| compound | symmetry | theory | volume [Å³/atom] | observed |
|---|---|---|---|---|
| Ag₃NbSe₄ | P4̄3m | r²SCAN | 29.9 | - |
| Mo₃₆Se₄₃ | P3 | r²SCAN | 24.4 | - |
| AlTa₄Te₄ | Pbam | r²SCAN+rVV10 | 26.3 | - |
| GaTe | P-3m1 | r²SCAN+rVV10 | 30.4 | GaTe (C2/m): volume 29.94 Å³/atom (diffraction) |
| RbS₂Th | R3̄m | r²SCAN | 28.7 | - |
| BaLi₂RuSi | P4/nmm | r²SCAN | 24.9 | - |
| Br₄PbRb₂ | Pbca | r²SCAN+rVV10 | 39.0 | - |
| AsCu₃Ga₂P₁₂Si₅Zn | P1 | r²SCAN | 18.4 | - |